DFT results

According to revPBE, Y2Pt2O7 (Fd-3m) has a theoretical smallest direct gap of 1.973 eV.

At the GGA-PBEsol level, NiPt (P4/mmm) (on the lattice of NiFe) shows a density of states within about 0.2 eV of the Fermi level of 1.519 states/eV per atom, a mean Fermi velocity of 3.474 10⁵ m/s and a largest spin moment on one atom of 0.000 μB. Experiment gives unstrained Ni0.5Pt0.5 (alloy, Fm-3m) an ordered moment of 0.28 μB (for Ni, magnetic diffuse neutron scattering).